Task: estimate the DFT (r2SCAN) result for hexagonal MgHfTaN3 (P-6m2).
Answer: ΔH_f -1.50 eV per atom

Q: What does HSEsol give for orthorhombic Be2B2O5 (Imm2)?
A: The ΔH_f is -2.65 eV per atom.

Task: estimate the r2SCAN+rVV10 result for rhombohedral CaGeN2 (R-3m).
Answer: ΔH_f -0.58 eV per atom

Task: estimate the rev-vdW-DF2 result for SrO2 (C2/c).
Answer: ΔH_f -2.11 eV per atom
Experimentally, SrO2 (I4/mmm) has a formation enthalpy of -633.6 kJ/mol (298 K, Kubaschewski thermochemical tables).

Q: What does DFT (r2SCAN) give for rhombohedral AcPaO4 (R-3m)?
A: The ΔH_f is -3.94 eV per atom.

Task: estimate the r2SCAN+D4 result for ZrTe5 (Cmcm).
Answer: ΔH_f -0.58 eV per atom

Q: What does r2SCAN+U give for trigonal MnGe(BO3)2 (P312)?
A: The ΔH_f is -2.25 eV per atom.

Q: What does HSE06+D3 give for SnGe4Te5 (R3m)?
A: The ΔH_f is -0.12 eV per atom.

Task: estimate the hybrid DFT (HSE06) result for cubic LiScPb (F-43m).
Answer: ΔH_f -0.35 eV per atom

Task: estimate the r2SCAN+rVV10 result for Cs2GeI2Cl2 (Cmcm).
Answer: ΔH_f -1.51 eV per atom

Q: What does DFT (r2SCAN) give for Y3S4 (Pm-3m)?
A: The ΔH_f is -2.30 eV per atom.

Task: estimate the r2SCANh result for monoclinic BaCu6O4 (P2_1/c).
Answer: ΔH_f -0.94 eV per atom

Q: What does rev-vdW-DF2 give for tetragonal CuS2 (copper disulfide) (P-42_1m)?
A: The ΔH_f is -0.13 eV per atom.

Task: estimate the DFT (r2SCAN) result for hexagonal InNb6N3 (P6_3/mmc).
Answer: ΔH_f -0.83 eV per atom

Task: estimate the r2SCAN+rVV10 result for orthorhombic K2ThCl6 (Pbcn).
Answer: ΔH_f -2.50 eV per atom

Task: estimate the DFT (r2SCAN) result for cubic YHF2 (Fm-3m).
Answer: ΔH_f -2.92 eV per atom

Q: What does DFT (r2SCAN) give for Al2SiO5 (C2/c)?
A: The ΔH_f is -3.18 eV per atom.
Experimentally, Al2SiO5 (sillimanite, Pnma) has a formation enthalpy of -2587.8 kJ/mol (298 K).

Task: estimate the DFT (r2SCAN) result for LiNbWO6 (R3).
Answer: ΔH_f -2.57 eV per atom

Q: What does r2SCANh give for CaTa2O6 (Pmn21)?
A: The ΔH_f is -3.23 eV per atom.

Task: estimate the DFT (r2SCAN) result for orthorhombic Ca6NbO8 (Cmmm).
Answer: ΔH_f -3.10 eV per atom

Task: estimate the DFT (r2SCAN) result for rhombohedral NaInS2 (R-3m).
Answer: ΔH_f -1.11 eV per atom

Q: What does DFT (r2SCAN) give for olivine-type calcium orthogermanate?
A: The ΔH_f is -2.80 eV per atom.

Q: What does DFT (r2SCAN) give for monoclinic V5S8 (pentavanadium octasulfide) (C2/m)?
A: The ΔH_f is -1.20 eV per atom.

Task: estimate the r2SCAN+rVV10 result for monoclinic TeS2O8 (C2).
Answer: ΔH_f -1.20 eV per atom